DFT results

compound & space group & case & theory & result & expt. \\
\hline
K4MnGa3O8(OH)4 & P-4 & - & HSE & calculated least direct gap 1.95 eV; calculated band gap with spin-orbit coupling 1.87 eV & - \\
monoclinic NiCo$_2$SnO$_6$ & Pc & - & r2SCAN+U+rVV10 & calculated least direct gap 1.49 eV & - \\
Ba8MgCdSc2Ru2Mo2O24 & Pmm2 & - & r2SCAN+U+rVV10 & calculated least direct gap 1.32 eV & - \\
chalcopyrite CuGaS$_2$ & - & - & HSE & calculated least direct gap 2.15 eV; calculated band gap with spin-orbit coupling 2.14 eV & band gap 2.5 eV (chalcopyrite, 298 K), band gap 2.43 eV (chalcopyrite, direct) \\
rhombohedral NiCoO$_2$ & R$\bar{3}$m & - & r2SCAN+U & calculated least direct gap 3.20 eV & - \\
monoclinic NiTeO$_4$ & P2$_1$/c & - & PBE0 & calculated least direct gap 3.56 eV; density 6.33 g/cm³ & - \\
NaAl5P4Te2 & I-4m2 & - & HSE & calculated least direct gap 1.52 eV & - \\
CsAgI2 & I4/mcm & - & HSE & calculated least direct gap 3.69 eV & - \\
Sc2S3 & R-3m & - & r2SCAN+rVV10 & calculated least direct gap 2.55 eV & Sc2S3 (Fddd): band gap 2.53 eV (powder, diffuse reflection spectroscopy) \\
Mg3NTe2 & P4/nmm & - & r2SCAN+rVV10 & calculated least direct gap 1.12 eV & - \\
α-Bi$_2$O$_2$(SeO$_3$) & Aem2 & nonmagnetic calculation & r2SCAN+rVV10 & calculated least direct gap 3.32 eV & - \\
monoclinic GdAsO$_3$ & Cm & - & HSE & calculated least direct gap 4.35 eV & - \\
tetragonal spinel CuFe$_2$O$_4$ & - & - & HSE & calculated least direct gap 2.51 eV; density 5.37 g/cm³; energy above competing phases 77 meV/atom & CuFe2O4 (tetragonal spinel, I41/amd): density 5.35 g/cm³ (slow cooled) \\
monoclinic CaSn$_2$Se$_4$F$_2$ & C2/m & - & r²SCAN & calculated least direct gap 1.19 eV & - \\
triclinic BaC$_3$P$_3$O$_9$NH$_{10}$ & P$\bar{1}$ & - & HSE & calculated least direct gap 7.58 eV & - \\
tetragonal ZrOSe & P4/nmm & - & HSE & calculated least direct gap 1.99 eV; calculated band gap with spin-orbit coupling 1.84 eV & - \\